Q: What does Boltzmann equation in r²SCAN give for monoclinic HfO2 in P21/c?
A: The off-diagonal share of κ_lat at 300 K with the r2SCAN meta-GGA is 3.00 %, the r2SCAN Boltzmann-transport lattice thermal conductivity anisotropy (highest/lowest direction) at 300 K is 1.34, the lowest directional κ_L at 300 K (r2SCAN, phonon BTE) is 10.30 W/m-K, the mean phonon Γ/ω (r2SCAN, 300 K) is 1.4 % and the isotropic average of the lattice thermal conductivity tensor at 300 K (Boltzmann transport, r2SCAN meta-GGA) is 12.34 W/m-K.
When it is measured, the thermal conductivity is 1.14 W/(m K) (monoclinic).

Task: estimate the r²SCAN result for Al1 O6 Sb1 Ti1 in No. 102.
Answer: calculated minimum direct band gap 2.04 eV

Task: estimate the DD-RSH-CAM result for MgAl4S7 in F-43m.
Answer: calculated DD-RSH-CAM minimum direct gap minus fundamental gap 0.00 eV

Task: estimate the r²SCAN result for F4 Na2 Ni1 in No. 55.
Answer: formation energy from the elements -2.7 eV/atom

Task: estimate the r²SCAN+rVV10 result for Ba1 O7 Pb1 V2 in No. 9.
Answer: rigidity modulus 14 GPa and modulus of elasticity in tension 39 GPa

Q: What does derived from HSE06, and from the Bethe-Salpeter equation (on r²SCAN's bands, from G0W0's gap), with any spin-orbit correction give for Ge1 O6 Ti2 in No. 141 (gap: G0W0)?
A: The E_opt (lowest bright exciton, with any SOC correction) is 4.06 eV.

Q: What does r²SCAN+U with independent particles and r²SCAN+U's gap, at long wavelengths give for SrMnO3 in Pm-3m?
A: The zero-frequency birefringence at the independent-particle level is 0.001 and the static refractive index in the independent-particle approximation is 2.96.

Task: estimate the HSE result for Ag1 Lu1 Mg2 S4 in No. 65.
Answer: calculated minimum direct band gap 3.18 eV and calculated E_gap with SO coupling 2.51 eV

Q: What does full matrix elements in PBEsol, on HSE06's bands give for Mo1 Se2 in No. 194 (carriers: holes)?
A: The hole mobility calculated with full matrix elements is 300 cm2/V·s.

Q: What does r²SCAN give for Ca1 Pb3 S3 Te1 in No. 221?
A: The mean atomic volume is 28 Å^3/atom.

Q: What does r²SCAN give for Hf4 Sb3 Te5 in No. 25?
A: The rigidity modulus is 51 GPa and the modulus of elasticity in tension is 125 GPa.

Q: What does HSE give for Be2 N2 Zn1 in No. 164 (spin-paired calculation)?
A: The calculated minimum direct band gap is 5.11 eV and the volumetric mass density is 4.85 g/cm3.

Q: What does r²SCAN give for Li1 Mg1 N4 W1 Y1 in No. 14?
A: The rigidity modulus is 36 GPa and the modulus of elasticity in tension is 95 GPa.

Q: What does phonons at Γ and the response to a field (r²SCAN) give for Ca1 Mo2 O4 in No. 2 (temperature: 900, bands: hse06, carriers: electrons, doping: 19)?
A: The ε_s (AMSET input) is 13.9 and the effective polar-optical-phonon (POP) energy is 64 meV.

Task: estimate the r²SCAN+rVV10 result for As1 Ga1 S3 Zn3 in No. 25.
Answer: magnetic moment per atom 0.0 μ_B/atom

Task: estimate the rev-vdW-DF2 result for Al8C5S2 in P-3m1.
Answer: volumetric mass density 2.76 g/cm3 and formation energy with respect to competing phases 24 meV atom⁻¹

Task: estimate the HSE result for Ir1 Sb1 Te1 in No. 198 (temperature: 300, grain: 50).
Answer: c-axis κ_l at T = 300 K obtained by solving the BTE at the HSE06 level 22.46 W/m-K and HSE06 lattice thermal conductivity for 50 nm grains normalized to the bulk value at 300 K 34 %

Q: What does r²SCAN give for the (111) face of Mg6 Pd3 Sn1 in No. 15?
A: The surface formation energy is 1.0 J/m^2.

Q: What does r²SCAN, from the Fermi surface give for Ir3 Lu5 in No. 193?
A: The ⟨ω_p⟩ is 2.51 eV.

Q: What does a learned potential, on a structure that the potential relaxed and DFT didn't give for Cl3 Sn1 in No. 167?
A: The V_MLIP (MLIP-relaxed geometry, not DFT-relaxed) is 26.44 Å^3/atom, the formation energy from a machine-learning potential on its own relaxed structure without DFT relaxation is -0.978 eV/atom and the energy relative to competing phases from a machine-learning potential, on a geometry optimized with the potential but not with DFT is 172 meV atom⁻¹.

Q: What does Boltzmann equation in PET-MAD, on a structure that the potential relaxed and DFT didn't give for Al1 Bi2 Cs2 in No. 62 (temperature: 300)?
A: The fractional contribution of the wave-like channel to κ_ph at T = 300 K from the BTE using a machine-learning potential (MLP) is 24.33 %, the 4ph share of the total scattering rate of heat-carrying phonons at 300 K (phonon BTE with an ML potential) is 20.8 %, the κ-weighted median phonon MFP (MLIP, BTE, 300 K) is 9.6 nm, the a-axis lattice thermal conductivity at 300 K (BTE, machine-learned potential) is 0.20 W/m-K, the BTE-calculated LTC along the b axis at 300 K using a machine-learning force field (MLFF) is 0.19 W/m-K and the lattice thermal conductivity κ_L in the c direction at 300 K from the phonon BTE with a machine learning interatomic potential is 0.34 W/m-K.

Task: estimate the r²SCAN+rVV10 result for the (110) face of Al2 Hg1 Te4 in No. 82 (remark: may be polar).
Answer: surface formation energy 0.5 J/m^2

Task: estimate the r²SCAN result for Ga1 Pd2 in No. 62.
Answer: mean atomic volume 15 Å^3/atom
When Ga1 Pd2 (Pnma) is measured, the volume is 14.54 Å³/atom (diffraction).

Q: What does Boltzmann equation in r²SCAN+rVV10 give for Cu2Ga2Te3Se in C2?
A: The off-diagonal fraction κ_OD/κ_L at 300 K (BTE, r2SCAN) is 0.82 %, the r2SCAN Boltzmann-transport lattice thermal conductivity anisotropy (highest/lowest direction) at 300 K is 1.06, the lowest directional κ_L at 300 K (r2SCAN, phonon BTE) is 9.77 W/m-K, the mean relative phonon linewidth at 300 K (BTE, r2SCAN) is 1.30 % and the isotropic average of the lattice thermal conductivity tensor at 300 K (Boltzmann transport, r2SCAN meta-GGA) is 9.99 W/m-K.